BaMo(AsO4)2 in P-3 / r2SCAN+U / volume: 14.6 Å³/atom
Hf₂NiSb in P2₁/m, no. 11 / DFT (r2SCAN) / calculated band gap with spin-orbit coupling: 0.00 eV
tetragonal SrCrO3 in P4/mmm / r2SCAN+U / states at the Fermi level per eV per atom of its element (Sr 4d): 0.097 / states at the Fermi level per eV per atom of its element (Cr 3d): 1.43 / states at the Fermi level per eV per atom of its element (O 2p): 0.40
CuAlGeSe₄ in I4̄, no. 82 / DFT (r2SCAN) / mean Bader basin volume (Cu): 15.4 Å³ / mean Bader basin volume (Al): 6.5 Å³ / mean Bader basin volume (Ge): 16.1 Å³ / mean Bader basin volume (Se): 31.5 Å³
ZnMnS₂ in P3m1, no. 156 / DFT (r2SCAN) / mean Bader charge (Zn): 0.97 e / mean Bader charge (Mn): 1.22 e / mean Bader charge (S): -1.10 e
BiCoSe in Pmn2₁, no. 31 / DFT (r2SCAN) / log moment slope with log volume: 9.24 / hydrostatic bulk modulus: 82.7 GPa
MnC₆O₆N₂H₆S₂F₆ in P1̄, no. 2 / r2SCAN+U+rVV10 / mean Bader basin volume (Mn): 10.0 Å³ / mean Bader basin volume (C): 7.4 Å³ / mean Bader basin volume (O): 16.8 Å³ / mean Bader basin volume (N): 19.7 Å³ / mean Bader basin volume (H): 6.0 Å³ / mean Bader basin volume (S): 4.9 Å³
EuO2 in C2/m / hybrid DFT (HSE06) / calculated least direct gap: 3.35 eV
Rb₃H₃As₂O₈ in P1, no. 1 / DFT (r2SCAN) / nearest neighbours (H–O): 1.01 Å / nearest neighbours (As–O): 1.65 Å / nearest neighbours (Rb–O): 2.82 Å
La₃Bi in Pm3̄m, no. 221 / r2SCAN+rVV10 / states at the Fermi level per eV per atom of its element (La 5d): 1.29 / states at the Fermi level per eV per atom of its element (La 4f): 0.14 / states at the Fermi level per eV per atom of its element (Bi 6s): 0.012 / states at the Fermi level per eV per atom of its element (Bi 6p): 0.17
KNaRhF₆ in P312, no. 149 / DFT (r2SCAN) / energy of formation: -2.40 eV/atom
Ca3Ni3(AsO4)4 in P21/c / r2SCAN+U / energy of formation: -1.97 eV/atom
PdInSb in P42/mmc / DFT (r2SCAN) / shear modulus: 23.3 GPa / Young's modulus: 64.2 GPa / Poisson ratio: 0.38 / density: 8.35 g/cm³ / hydrostatic bulk modulus: 88.4 GPa / universal anisotropy index: 0.09
La₂CuZnO₆ in R3̄, no. 148 / DFT (r2SCAN) / states at the Fermi level per eV per atom of its element (La 5d): 0.007 / states at the Fermi level per eV per atom of its element (La 4f): 0.005 / states at the Fermi level per eV per atom of its element (Cu 3d): 0.29 / states at the Fermi level per eV per atom of its element (Zn 3d): 0.067 / states at the Fermi level per eV per atom of its element (O 2p): 0.16
C4H3NO3 in P21/c / r2SCAN+rVV10 / calculated least direct gap: 3.54 eV
Y₄PdGe₈ in Pmm2, no. 25 / DFT (r2SCAN) / electrons per atom (filled shells, Ge 4p): 2.8 / band centre from the Fermi level (filled shells, Ge 4p): -2.77 eV
BaSrReN₃ in P6₃/mmc, no. 194 / DFT (r2SCAN) / volume: 20.8 Å³/atom
Y2Ni3RhSi4 in P-4m2 / DFT (r2SCAN) / absorption of a small sphere in water (400 to 700 nm): 18 μm²/μm³ / absorption of a small sphere in water (700 to 1350 nm): 6.9 μm²/μm³
K₄Mg₃VF₁₂ in Im3̄m, no. 229 / r2SCAN with spin–orbit coupling / orbital moments (spins along a, V): -0.025 μB
Mo₂Co₃Rh₃ in Amm2, no. 38 / DFT (r2SCAN) / plasma frequency: 2.52 eV / rms Fermi velocity: 2.03 ×10⁵ m/s / resistivity times mean free path: 19.7 ×10⁻¹⁶ Ω m² / lowest plasma frequency: 2.23 eV / highest plasma frequency: 2.96 eV / resistivity times mean free path along best axis: 13.7 ×10⁻¹⁶ Ω m²
ε-bismuth trioxide / DFT (r2SCAN) / shear modulus: 25.5 GPa / Young's modulus: 58.6 GPa / Poisson ratio: 0.15 / density: 8.51 g/cm³ / hydrostatic bulk modulus: 22.1 GPa / universal anisotropy index: 2.7; vs experiment: Bi2O3 (alpha, monoclinic, P21/c): bulk modulus 85.4 GPa (powder, 300 K, high-pressure synchrotron XRD); Bi2O3 (monoclinic, P21/c): density 9200 kg/m³; Bi2O3 (β (tetragonal)): Young's modulus 90 GPa (490 nm film on fused quartz, (021) oriented, nanoindentation)
TaCrPt14 in P4/mmm / DFT (r2SCAN) / energy of formation: -0.31 eV/atom
RbNd₂CuSeS₃ in Cmcm, no. 63 / r2SCAN+rVV10 / electron mass (along a): 0.32 m_e / electron mass (along b): 0.99 m_e / electron mass (along c): 2.7 m_e
AgV(SO₄)₂ in R3̄, no. 148 / hybrid DFT (HSE06) / calculated band gap: 3.35 eV